First-principles data

| crystal | space group | system | functional | remark | formation energy from the elements [eV atom⁻¹] | measured |
|---|---|---|---|---|---|---|
| UAs2 | P4/nmm | - | DFT-PBEsol | - | -0.62 | formation enthalpy -251 kJ/mol (298 K) |
| CuH | P6_3mc | - | rVV10 | - | 0.15 | formation enthalpy 21 kJ/mol, or 0.109 eV/atom (298 K, polymeric solid) |
| CaMgSi | Pnma | - | DFT (LDA) | - | -0.50 | - |
| B2 TiNi | Pm-3m | - | r²SCAN+rVV10 | - | -0.33 | formation enthalpy -68 kJ/mol (B2) |
| OsGe2 | C2/m | - | BEEF-vdW | - | -0.02 | - |
| orthorhombic YTiO3 | - | - | vdW-DF-cx | - | -3.39 | - |
| B2 RuGa | Pm-3m | - | MS2 | - | -0.35 | formation enthalpy -70.8 kJ/mol (give or take 0.024, by direct synthesis calorimetry) |
| B2 LaMg | Pm-3m | with r2SCAN cell and atomic positions | RPA | - | -0.15 | formation enthalpy -4.3 kcal/mol (298 K) |
| B2 NiAl | - | - | BEEF-vdW | - | -0.66 | formation enthalpy -117.6 kJ/mol (298 K) |
| tetragonal CsAuBr3 perovskite | I4/mmm | - | HSE06, corrected for spin-orbit coupling | - | -0.98 | - |
| K4Si23 | Pm-3n | - | DFT-PBEsol | - | -0.06 | - |
| LuCoC2 | Amm2 | - | PBE+D3 | - | -0.36 | - |
| orthorhombic LaScO3 | Pnma | - | hybrid DFT (HSE06) | - | -3.68 | - |
| Pb4Ga4GeS12 | P-42_1c | - | r²SCAN+rVV10 | - | -0.74 | - |
| tetragonal TlInSe2 | - | - | optB86b-vdW | - | -0.52 | - |
| brannerite-type MgV2O6 | C2/m | - | LAK | - | -2.71 | formation enthalpy -2200 kJ/mol (298 K, Kubaschewski's thermochemical tables) |
| 2H-MoSe2 | - | - | optB86b-vdW | - | -0.68 | formation enthalpy -234.4 kJ/mol (298 K, fluorine combustion calorimetry) |
| chalcopyrite ZnGeAs2 | - | - | vdW-DF2 | - | -0.18 | formation enthalpy -73.2 kJ/mol, or -0.19 eV/atom |
| LaIr3 | R-3m | - | SCAN | - | -0.62 | - |
| Zn2Mo3O8 | P6_3mc | - | DFT-PBEsol | - | -1.88 | - |
| L12 FePd3 | Pm-3m | - | vdW-DF2 | - | -0.07 | formation enthalpy -63.99 kJ/mol (high-temperature direct synthesis calorimetry) |
| fluorite-type SrCl2 | - | - | PBE0 | - | -2.70 | formation enthalpy -826.8 kJ/mol, or -2.856 eV/atom |
| GGG (Gd3Ga5O12) | - | - | r²SCAN0 | - | -2.82 | - |
| chalcopyrite CuInSe2 | I-42d | - | revPBE | - | -0.41 | formation enthalpy -200 kJ/mol |
| half-Heusler MnPtSn | F-43m | - | PBE+D3 | - | -0.26 | - |
| CsDyCdSe3 | Cmcm | - | DFT-PBE | - | -1.37 | - |
| marcasite-type RuSb2 | - | - | RPBE | - | -0.21 | formation enthalpy -50.4 kJ/mol (give or take 0.016, by direct synthesis calorimetry) |
| K2Mn(SO4)2·2H2O | P-1 | - | r²SCANh | - | -1.67 | K2Mn(SO4)2(H2O)2 (phase not stated): formation enthalpy -743.7 kcal/mol (298 K) |
| cubic antiperovskite MgNi3C | - | - | revPBE+D3 | - | -0.15 | - |
| monoclinic GaTe | C2/m | - | r²SCAN+rVV10, corrected for spin-orbit coupling | - | -0.41 | formation enthalpy -78.8 kJ/mol (298 K, calorimetry) |
| Bi6Cu3S10I | Pnma | - | hybrid DFT (HSE06) | - | -0.36 | - |
| K3CdB5O10 | P2_1/c | - | RPBE | it relaxed far from the starting structure | -2.14 | - |